monoclinic Mg6MnV2O9 (space group #12) | r2SCAN+U | atomic volume 9.7 Å³/atom
SrMg3In (space group Pmma) | DFT-r2SCAN | atomic volume 27.6 Å³/atom
Cr3B7O13Br (space group F-43c) | DFT-r2SCAN | atomic volume 9.3 Å³/atom [lab value: volume = 9.30 Å³/atom (diffraction)]
trigonal Ag3InHfO5 (space group #157) | DFT-r2SCAN | atomic volume 14.9 Å³/atom
monoclinic Zr2WSe7 (space group #6) | r2SCAN+rVV10 | atomic volume 22.4 Å³/atom
monoclinic ZrTiVO6 (space group #14) | r2SCAN+U | atomic volume 10.4 Å³/atom
orthorhombic Co6B (space group #63) | DFT-r2SCAN | atomic volume 10.1 Å³/atom
cubic CaFe3Ti4O12 (space group #204) | r2SCAN+U | atomic volume 10.5 Å³/atom
rhombohedral Mg4Ti3VN8 (space group #166) | DFT-r2SCAN | atomic volume 9.7 Å³/atom
MgSc2O4 (space group P-1) | r2SCAN+U | atomic volume 11.2 Å³/atom
CuW2O6 (space group P4mm) | DFT-r2SCAN | atomic volume 13.8 Å³/atom
trigonal CdSb4S4 (space group #164) | r2SCAN+D4 | atomic volume 25.9 Å³/atom
rhombohedral Co3Ga4 (space group #166) | DFT-r2SCAN | atomic volume 12.8 Å³/atom
tetragonal CuCdO2 (space group #123) | r2SCAN+U | atomic volume 11.5 Å³/atom
SrCa3Mn4O12 (space group Pmc21) | DFT-r2SCAN | atomic volume 10.4 Å³/atom
trigonal CuGeNbO5 (space group #143), without spin polarization | DFT-r2SCAN | atomic volume 11.4 Å³/atom